First-principles data

* HfZrC2 (R-3m), B at the C position, site fraction 1/14: r2SCAN electronic density of states near the Fermi level (within about 0.4 eV) 0.163 states/eV per atom
* Pt2Si (I4/mmm): MACE-MPA-0 (machine-learned potential) (remark: doubtful) mean atomic volume 15.6 Å³/atom [measured: volume 15.49 Å³/atom (diffraction)]
* ThSiO4 (I41/amd): PBEsol calculated bandgap 4.98 eV
* MnP-type WP (001), thickness t = 12.5 Å: r2SCAN calculated bandgap 0.00 eV [measured: bulk WP (B31, Pnma): band gap 0 eV (a metal, no gap)]
* t-HfO2 (100), thickness t = 8.8 Å: LDA surface formation energy 1.86 J m⁻²
* CrOCl (Pmmn), neutral vacancy on the O sublattice, 24-atom simulation cell: r2SCAN total spin moment ms of the cell 24 μ_B, maximum local spin moment 2.954 μ_B
* GaAl2PAs2 (100) (I-4m2), thickness t = 8.0 Å: HSE06@PBE electron affinity χ 3.87 eV
* In4AlSbAs4 (P1): PET-OMat-S (machine-learned potential) mean atomic volume 29.5 Å³/atom